DFT results

crystal	space group	functional	remark	result	experiment
MnGa2WO8	Cmmm	HSE06 hybrid DFT	-	electronic permittivity 5.43; refractive index 2.33; birefringence 0.485; reflectance below the gap 0.159; electronic polarisability 17.4 Å³ per formula unit	-
CaSb2Te4	R-3m	r2SCAN and r2SCAN+rVV10	-	electronic permittivity 17.2; ionic permittivity 35.1; refractive index 4.14; birefringence 0.903; reflectance below the gap 0.373; electronic polarisability 46.4 Å³ per formula unit	-
ramsdellite TiO2	-	r2SCAN meta-GGA	-	electronic permittivity 5.73; ionic permittivity 48.2; refractive index 2.39; birefringence 0.421; reflectance below the gap 0.169; electronic polarisability 4.97 Å³ per formula unit	TiO2 (anatase, I41/amd): refractive index 2.55 (powder); TiO2 (rutile, P42/mnm): electronic permittivity 7.37 (weighted mean over directions), size of the birefringence 0.29 (at 589 nm)
K2MgMo2O8·2H2O	P-1	HSE06 hybrid DFT	-	electronic permittivity 2.64; refractive index 1.62; birefringence 0.047; reflectance below the gap 0.057; electronic polarisability 21.0 Å³ per formula unit	-
SrPd(SeO3)2	C2/c	HSE06 hybrid DFT	-	electronic permittivity 3.44; refractive index 1.85; birefringence 0.300; reflectance below the gap 0.089; electronic polarisability 17.0 Å³ per formula unit	-
AlPSe4	C2/c	HSE06 hybrid DFT	-	electronic permittivity 4.92; refractive index 2.22; birefringence 0.377; reflectance below the gap 0.143; electronic polarisability 22.7 Å³ per formula unit	-
barite-type EuSO4	-	r2SCAN and HSE06	has imaginary modes	electronic permittivity 2.86; refractive index 1.69; birefringence 0.017; reflectance below the gap 0.066; electronic polarisability 7.03 Å³ per formula unit; highest polar longitudinal frequency 1258 cm-1	refractive index 1.666 (BaSO4 type, single crystal, at 589 nm, least principal value)
KY2CuS4	Cmcm	r2SCAN meta-GGA	-	electronic permittivity 5.77; ionic permittivity 7.84; refractive index 2.40; birefringence 0.228; reflectance below the gap 0.170; electronic polarisability 26.7 Å³ per formula unit	-
YAlO3	Cmcm	HSE06 hybrid DFT	-	electronic permittivity 3.17; refractive index 1.78; birefringence 0.002; reflectance below the gap 0.079; electronic polarisability 6.42 Å³ per formula unit	YAlO3 (Pnma): refractive index 1.938 (at 589 nm), size of the birefringence 0.017 (single crystal, at 589 nm); YAlO3 (orthorhombic distorted perovskite (Pbnm), Pnma): electronic permittivity 3.7 (single crystal, along c, 300 K, spectroscopic ellipsometry)
BaZnOTe	P63mc	HSE06 hybrid DFT	-	electronic permittivity 5.45; refractive index 2.33; birefringence 0.367; reflectance below the gap 0.160; electronic polarisability 14.4 Å³ per formula unit	-
Cs3VO(CO3)(O2)2	Cm	r2SCAN meta-GGA	-	electronic permittivity 2.66; ionic permittivity 4.39; refractive index 1.63; birefringence 0.011; reflectance below the gap 0.057; electronic polarisability 21.0 Å³ per formula unit	-
Pb2LuAl3O8	Pn-3m	HSE06 hybrid DFT	-	electronic permittivity 3.52; refractive index 1.88; birefringence 0.000; reflectance below the gap 0.093; electronic polarisability 22.7 Å³ per formula unit	-
MgSO4	Cmcm	HSE06 hybrid DFT	-	electronic permittivity 2.47; refractive index 1.57; birefringence 0.014; reflectance below the gap 0.049; electronic polarisability 5.19 Å³ per formula unit	refractive index 1.56 (orthorhombic, at 589 nm, single value)
Mg3MoN4	Pmn21	r2SCAN meta-GGA	-	electronic permittivity 4.88; ionic permittivity 4.76; refractive index 2.21; birefringence 0.082; reflectance below the gap 0.142; electronic polarisability 13.8 Å³ per formula unit	-
Nb2Pt3S8	Pbam	r2SCAN meta-GGA	-	electronic permittivity 11.5; ionic permittivity 2.19; refractive index 3.39; birefringence 0.516; reflectance below the gap 0.296; electronic polarisability 49.8 Å³ per formula unit	-
LiBaB9O15	R3c	HSE06 hybrid DFT	-	electronic permittivity 2.35; refractive index 1.53; birefringence 0.017; reflectance below the gap 0.044; electronic polarisability 22.1 Å³ per formula unit	-
Bi2OSe2	Cmc21	HSE06 hybrid DFT	-	electronic permittivity 11.7; refractive index 3.42; birefringence 0.450; reflectance below the gap 0.299; electronic polarisability 22.8 Å³ per formula unit	-
Gd3ZnAlS7	P63	HSE06 hybrid DFT	-	electronic permittivity 6.06; refractive index 2.46; birefringence 0.054; reflectance below the gap 0.178; electronic polarisability 38.6 Å³ per formula unit	-
K6CdTe4	P63mc	r2SCAN and r2SCAN+rVV10	-	electronic permittivity 3.95; ionic permittivity 3.14; refractive index 1.99; birefringence 0.039; reflectance below the gap 0.109; electronic polarisability 51.2 Å³ per formula unit	-
chalcopyrite ZnSiP2	I-42d	r2SCAN meta-GGA	-	electronic permittivity 9.49; ionic permittivity 1.74; refractive index 3.08; birefringence 0.016; reflectance below the gap 0.260; electronic polarisability 13.3 Å³ per formula unit	electronic permittivity 9.26 (in the basal plane, 300 K, infrared reflectivity), refractive index 3.06 (at 900 nm, in the basal plane, 300 K), size of the birefringence 0.0065 (at 2066 nm, 77 K)
CdZnS2	Cm	r2SCAN meta-GGA	-	electronic permittivity 5.50; ionic permittivity 3.48; refractive index 2.35; birefringence 0.022; reflectance below the gap 0.162; electronic polarisability 12.8 Å³ per formula unit	-
ZnInGaTe3S	P1	r2SCAN and r2SCAN+rVV10	-	electronic permittivity 8.03; ionic permittivity 3.11; refractive index 2.83; birefringence 0.117; reflectance below the gap 0.229; electronic polarisability 34.6 Å³ per formula unit	-
BaSrNb4O12	P4/mmm	r2SCAN meta-GGA	has imaginary modes	electronic permittivity 5.78; refractive index 2.40; birefringence 0.000; reflectance below the gap 0.170; electronic polarisability 36.9 Å³ per formula unit; highest polar longitudinal frequency 855 cm-1	Ba0.5Sr0.5Nb2O6 (alloy, P4bm): refractive index 2.2734 (single crystal, at 632.8 nm, along c, 298 K), size of the birefringence 0.039 (single crystal, at 632.8 nm, 298 K)
Cs2AgVS4	Fddd	r2SCAN and r2SCAN+rVV10	-	electronic permittivity 4.14; ionic permittivity 2.53; refractive index 2.03; birefringence 0.333; reflectance below the gap 0.116; electronic polarisability 29.6 Å³ per formula unit	-